Simulation summary

When Li2In2SiS6 (Cc) is measured, a = 12.074, b = 7.022, c = 12.08 Å (single crystal, 296 K, single-crystal diffraction, on the paper's own axes).
Q: What does DFT-PBEsol give for Li2In2SiS6 in Cc?
A: The lattice constant a is 12.046 Å, the cell parameter along the b axis is 7.002 Å, the unit-cell edge length c is 12.034 Å and the beta is 110.29 °.

When PrH2 (Fm-3m) is measured, a = 5.518 Å (β (fluorite), 300 K).
Task: estimate the DFT-PBE result for fluorite-type praseodymium dihydride.
Answer: lattice constant a 5.556 Å

In the lab, Li2SiO3 (Cmc21) shows a = 9.36, b = 5.395, c = 4.675 Å (diffraction, on the paper's own axes).
Q: What does DFT-HSE06 give for lithium metasilicate (Li2SiO3) in Cmc2_1, orthorhombic?
A: The lattice constant a is 9.365 Å and the unit-cell edge length c is 4.676 Å.

When Cr2(SO4)3 (R-3) is measured, a = 8.124, c = 21.944 Å (diffraction).
Q: What does r2SCAN+D3 give for Cr2(SO4)3 in R-3 (remark: D3 may have made this false)?
A: The lattice constant a is 8.151 Å and the unit-cell edge length c is 22.174 Å.

Experiment gives SbSBr (Pnma) a = 8.178, b = 3.934, c = 9.7 Å (diffraction, on the paper's own axes).
Task: estimate the HSE06+D3 result for antimony sulfobromide (SbSBr) in Pnma, orthorhombic.
Answer: lattice constant a 8.098 Å, cell parameter along the b axis 3.897 Å and unit-cell edge length c 9.594 Å

Experimentally, VSe2 (P-3m1) has a = 3.356, c = 6.15 Å (C6).
Task: estimate the rVV10 result for 1T-vanadium diselenide.
Answer: lattice constant a 3.419 Å and unit-cell edge length c 6.195 Å

In the lab, PtTi (Pmma) shows a = 4.59 Å (powder, X-ray diffraction, on the paper's own axes).
Q: What does MS2 give for α-PtTi?
A: The lattice constant a is 4.586 Å, the cell parameter along the b axis is 2.745 Å and the unit-cell edge length c is 4.828 Å.

Task: estimate the vdW-DF3-opt2 result for Ba6Al4B14O33 in P-1, triclinic.
Answer: lattice constant a 7.028 Å, cell parameter along the b axis 13.864 Å, unit-cell edge length c 14.732 Å, unit cell angle ∠(b, c) 86.31 °, beta 89.10 ° and lattice angle γ 83.31 °